| formula | symmetry | system | functional | remark | result | expt. |
|---|---|---|---|---|---|---|
| CuBa$_2$O$_2$Se | P4/mmm | - | r2SCAN | - | lattice parameter a 4.017 Å; c lattice constant 7.484 Å; volumetric mass density 6.176 g/cm^3; avg. NN distance r$_{NN}$ 2.484 Å; average distance from Ba to its 4 nearest neighbors 2.733 Å | - |
| IrRuSrS$_6$ | P312 | - | SevenNet-l3i5 (machine-learned potential) | - | average volume per atom 19.7 Å³ per atom | - |
| L21 AlFeCo$_2$ | - | under uniaxial strain of -3.6% in the [001] direction | PBEsol | - | average volume per atom 11.0 Å³ per atom | - |
| MnMo$_2$Ti | F-43m | - | HSE06 | - | density of states N(E) averaged over approximately E$_F$ ± 0.2 eV 0.763 states/eV per atom; mean magnitude of the group velocity on the Fermi surface 4.408 10⁵ m/s; G$_H$ 81.05 GPa; Hill Young's modulus E$_H$ 218.3 GPa; C$_{11}$ 430.9 GPa; C$_{12}$ 140.4 GPa | - |
| TlAgGeF$_6$ | P312 | (0001) plane strained biaxially by -3% | PBEsol | - | strain energy E$_s$ 6.851 meV atom⁻¹; avg. in-plane stress (+ = tension) -2.017 GPa | - |
| Au$_5$Ta | C2/m | (001) plane strained biaxially by +1.5% | PBEsol | - | average volume per atom 17.3 Å³ per atom | - |
| ordered GaAs$_{0.25}$Sb$_{0.75}$ | P-4m2 | - | LDA | doubtful: it includes the strain energy of another functional's geometry | ΔE$_f$ -0.14 eV per atom | - |
| PbTiMg$_2$ | C2/m | - | SevenNet-0 (machine-learned potential) | - | average volume per atom 21.4 Å³ per atom | - |
| Re$_2$TiV$_9$ | Cmmm | - | PET-OMat-S (machine-learned potential) | - | transverse elastic wave velocity in the polycrystal 2.005 km s⁻¹; θ$_D$ from elastic constants 282.0 K | - |
| O3-CoNaO$_2$ | - | - | PBEsol | without LO-TO splitting | highest Γ-point phonon frequency 577 1/cm | highest zone-centre phonon = 586 cm⁻¹ (powder, Raman scattering) |
| InSnRbF$_6$ | P1 | - | r2SCAN | doubtful | average volume per atom 17.4 Å³ per atom | - |
| Ga$_2$La$_4$Si$_5$Ge | C2 | - | HSE06 | - | density of states N(E) averaged over approximately E$_F$ ± 0.4 eV 0.315 states/eV per atom; energy relative to the composition-weighted average of La$_2$GaSi$_3$ and La$_2$GaGe$_3$ in their Imm2 forms 0.905 meV atom⁻¹ | - |
| SnTi$_2$SSe$_5$ | P3m1 | - | LDA | - | average volume per atom 21.6 Å³ per atom | - |
| tetragonal SiS$_2$ | I-42d | (100) plane strained biaxially by +1.6% | MACE-MPA-0 (machine-learned potential) | - | average volume per atom 23.8 Å³ per atom | unstrained SiS2 (I-42d): volume = 21.34 Å³/atom (diffraction) |
| Sn$_2$BaO$_3$ | C2/c | - | HSE06 | - | computed E$_g$^dir 2.280 eV | - |
| AlLaLi$_2$O$_4$ | I-42m | - | optB88-vdW | - | m$_h$* (harmonic average over directions) 2.563 m₀; G$_H$ 53.49 GPa; Hill Young's modulus E$_H$ 139.0 GPa; C$_{11}$ 234.7 GPa; C$_{12}$ 72.27 GPa | - |
| SrCuSbF | P4/nmm | - | r2SCAN | without LO-TO splitting | highest Γ-point phonon frequency 305 1/cm | - |
| orthorhombic MgGeN2 | Pna21 | - | DD-RSH-CAM | - | computed bandgap 4.89 eV | MgGeN2 (Pna21): band gap = 4.28 eV (film, optical transmittance) |
| SnSrS$_2$ | Cm | - | LDA | doubtful: it includes the strain energy of another functional's geometry | ΔE$_f$ -1.41 eV per atom | - |
| InAl$_2$Co$_5$ | I4/mmm | - | PBEsol | doubtful: the cell and its end members may not have kept one structure | energy relative to the composition-weighted average of Co$_5$Al$_3$ and Co$_5$In$_3$ in their Im-3m forms 57.76 meV atom⁻¹ | - |
| cubic HgTe | F-43m | under uniaxial strain of +1% in the [111] direction | Stillinger-Weber (force field) | without LO-TO splitting | highest Γ-point phonon frequency 171 1/cm | HgTe (zinc blende, F-43m): highest zone-centre phonon = 116 cm⁻¹ (film, 1.5 K, resonant Raman scattering) |
| hexagonal BN | - | under uniaxial strain of +0.75% in the [1-100] direction | GFN1-xTB (tight binding) | - | frequency of the lowest Γ-point optical mode (negative values denote imaginary frequencies) 10.89 1/cm | - |
| MgIr3 | Imm2 | -0.75% biaxial strain in the (001) plane | r2SCAN | - | frequency of the lowest Γ-point optical mode (negative values denote imaginary frequencies) 122.0 1/cm | - |
| K2SeS | P63mc | +4.5% biaxial strain in the (0001) plane, other dimensions held | r2SCAN | - | static dielectric constant ε$_0$ 7.9 | - |